Calculated properties

## Bi<sub>3</sub>La<sub>2</sub>Sr<sub>2</sub> (#166)
r2SCAN+rVV10 results
compression modulus: 23 GPa

## TcHg<sub>8</sub>Mg<sub>7</sub>Se<sub>8</sub>S<sub>8</sub> (#160)
r2SCAN+rVV10 results
compression modulus: 54 GPa

## vanadium dioxide fluoride (VO<sub>2</sub>F) (#9)
r2SCAN+rVV10 results
compression modulus: 40 GPa

## Y2C (R-3m)
LDA results
compression modulus: 65 GPa

## Mg5Ga6O14 (Cmc21)
r²SCAN results
compression modulus: 89 GPa

## Ga<sub>2</sub>ZnW (#139)
r2SCAN+rVV10 results
compression modulus: 172 GPa

## IrOsMo<sub>2</sub>N (#51)
r²SCAN results
compression modulus: 359 GPa

## Li4Ra3Bi4 (Immm)
r2SCAN+rVV10 results
compression modulus: 30 GPa

## ScMg<sub>2</sub>SbN<sub>4</sub> (#15)
r2SCAN+rVV10 results
compression modulus: 179 GPa

## Mn9Al (P4/nmm)
r²SCAN results
compression modulus: 74 GPa

## Al (Pm)
r²SCAN results
compression modulus: 55 GPa
experimental value: Al (Fm-3m): bulk modulus 75.5 GPa (99.996% purity)

## Re<sub>2</sub>Ca<sub>2</sub>LiCsO<sub>10</sub> (#129)
r²SCAN results
compression modulus: 39 GPa

## Al<sub>3</sub>Fe<sub>4</sub> (#139)
r²SCAN results
compression modulus: 141 GPa

## In19As14Te7 (P31m)
r2SCAN+rVV10 results
compression modulus: 45 GPa

## LaNd2Ir6 (Imma)
r²SCAN results
compression modulus: 195 GPa

## MnMoNbZr<sub>3</sub>Ge<sub>3</sub> (#44)
r²SCAN results
compression modulus: 143 GPa

## BaAg2GeS4 (P3121)
r2SCAN+rVV10 results
compression modulus: 50 GPa

## Bi<sub>2</sub>OS<sub>2</sub> (#129)
r2SCAN+D4 results
compression modulus: 70 GPa

## Hf<sub>4</sub>N<sub>5</sub>H<sub>2</sub> (#164)
PBEsol results
compression modulus: 109 GPa

## indium(II) selenide (InSe) (#12)
r2SCAN+rVV10 results
compression modulus: 26 GPa
experimental value: InSe (R3m): bulk modulus 34.6 GPa (the Reuss average, a lower bound, from the elastic constants)

## SrLaPt6P2 (P4/nmm)
r²SCAN results
compression modulus: 150 GPa

## TaAl<sub>3</sub>O<sub>7</sub> (#2)
r²SCAN results
compression modulus: 225 GPa

## ZnNi<sub>4</sub>Sc (#216)
r²SCAN results
compression modulus: 168 GPa

## CdInGaGeN4 (I-4)
r²SCAN results
compression modulus: 166 GPa